Simulation summary

face-centered cubic Ir
functional: PBEsol
bulk modulus: 391 GPa
expt.: bulk modulus = 355 GPa

BaSrGe$_{2}$O$_{6}$ (space group P4/mmm, no. 123)
functional: rigid-ion Morse (force field)
elastic stiffness constant C$_{44}$: 156.5 GPa
Hill-averaged Poisson ratio: 0.278
polycrystalline P-wave velocity: 7.020 km/s
polycrystalline transverse sound velocity: 3.892 km/s
Debye temperature from elastic constants: 569.9 K

Pb4SnSe5 (space group I4/mmm), +2% biaxial strain in the (001) plane, other dimensions held
functional: RPBE
computed energy band gap: 0.53 eV

Mo3Ru6Co (space group P3m1), -2.25% biaxial strain in the (0001) plane, other dimensions held
functional: PBEsol
net magnetization: 0.12 μ_B/atom